MgHgZn₂S₄ (P3m1, no. 156), (112̄0) slab, 9.8 Å thin film; DFT-PBEsol; surface energy: 0.39 J/m2
FeB-type TiSi; DFT-PBEsol; formation energy: -0.86 eV/atom; vs experiment: formation enthalpy -145 kJ/mol (direct reaction calorimetry)
NaLiAsPN₄ (I4̄, no. 82), (100) slab, 12.4 Å thin film; revPBE; electron affinity: 3.01 eV
MoWO₆ (Amm2, no. 38); DFT-r2SCAN (remark: doubtful: the cell and its end members may not have kept one structure); energy of mixing from WO3 and MoO3 in the Cmcm structure: 2.445 meV/atom
zinc-blende AlAs (F4̄3m, no. 216), (110) slab, 8.1 Å thin film; DFT-r2SCAN; electron affinity: 4.16 eV; vs experiment: AlAs (F-43m): electron affinity 3.5 eV (approximate value)
α-Sn, (001) slab, slab thickness 9.8 Å, H-passivated; DFT-PBEsol; theoretical smallest direct gap: 0.595 eV; vs experiment: bulk Sn (α (gray tin), Fd-3m): band gap 0.0 eV (zero-gap)
GaAlO₃, (100) film, film thickness ~12 Å, plane indexed on the ordered lattice, Sc replacing the outermost Al atoms; BLYP; ionization energy: 6.27 eV
Li2Sn5 (P4/mbm), (100) surface, 15.2 Å film; DFT-PBEsol; density of states within about 0.2 eV of the Fermi level: 0.346 states/eV per atom
NiGa₂S₄, sheet; DFT-PBE; ionization energy: 4.48 eV
Al₂InGaO₆ (R3, no. 146); DFT-PBE; formation energy: -2.28 eV/atom
Sn₂GeSiO₈ (I4̄, no. 82), neutral Si_Sn (8-fold site), 24-atom supercell, referenced to the pure elements; DFT-PBE (remark: doubtful); formation energy: -0.38 eV
Si₆Ge₃CSn₂ (Cm, no. 8); DFT-r2SCAN; density: 4.184 g/cm³; mean distance to the nearest neighbour: 2.284 Å; lattice constant a: 17.00 Å; lattice constant b: 3.897 Å; lattice constant c: 7.822 Å; β of the conventional cell: 103.1 °
Hf2TiC3 (P-3m1); PET-OMAD-S (machine-learned potential) (remark: without LO-TO splitting); highest zone-center phonon frequency: 668 cm-1
InGa3Se2S2 (P3m1), neutral S vacancy (next to 3 Ga), 32-atom cell; r²SCAN+D3(BJ); theoretical widest gap near the Fermi level: 0.590 eV; theoretical gap between filled and empty levels: 0.473 eV
YSc₂N₃ (P3̄m1, no. 164), neutral Nᵢ, 24-atom supercell, referenced to the pure elements; DFT-PBEsol; formation energy: 2.96 eV
HfTiSi₄ (Amm2, no. 38); DFT-PBEsol; lattice constant a: 3.598 Å; lattice constant b: 3.585 Å; lattice constant c: 13.88 Å